Simulation summary

* hexagonal ZrTe2 [P6_3/mmc]: rVV10 atomic volume 31.8 Å³ per atom
* orthorhombic Mn4Zr9P [Cmcm]: DFT-PBE atomic volume 18.7 Å³ per atom
* tetragonal ordered Cd0.5Zn0.5O [P4/mmm]: DFT (LDA) atomic volume 11.7 Å³ per atom
* β-Mo2HfO8 [C2/c], -1% equibiaxial strain in (001): DFT-PBEsol atomic volume 12.5 Å³ per atom
* tetragonal PdTiGe [P4/nmm]: AM05 atomic volume 15.5 Å³ per atom; vs observed: PdTiGe (P-62m): volume = 15.52 Å³/atom (293 K, diffraction)
* Zn4SSeTe2 [P3m1]: DFT-PBEsol atomic volume 24.2 Å³ per atom
* Na3B2Ta2NbO12 [Amm2]: DFT-r2SCAN atomic volume 12.6 Å³ per atom
* orthorhombic SnV2O5 [Cmc2_1]: PBE+U atomic volume 11.4 Å³ per atom
* rhombohedral Al2Ta5C3 [R-3m], -2% equibiaxial strain in (0001): DFT-r2SCAN atomic volume 13.3 Å³ per atom
* rhombohedral PdCo3Si4 [R3], +2% equibiaxial strain in (10-10): WC atomic volume 11.7 Å³ per atom
* orthorhombic Mg3B5C [Amm2], -2.4% equibiaxial strain in (010): PET-OMAD-S (machine-learned potential) atomic volume 8.7 Å³ per atom
* alpha-cristobalite-like CO2 [P4_12_12]: DFT-PBEsol atomic volume 7.6 Å³ per atom; vs observed: CO2 (Pa-3): volume = 14.82 Å³/atom (150 K, diffraction)
* WNb2Mo3Co7 [R3m]: MACE-MPA-0 (machine-learned potential) atomic volume 13.1 Å³ per atom
* hexagonal PdWGe [P-62m]: DFT (LDA) atomic volume 14.6 Å³ per atom
* trigonal AlSc5N6 [P31m]: PET-MAD-S 1.6 (machine-learned potential) atomic volume 12.8 Å³ per atom
* Rb3K3Au2O2 [P-4m2], +2.4% uniaxial strain along [110]: SevenNet-l3i5 (machine-learned potential) atomic volume 33.1 Å³ per atom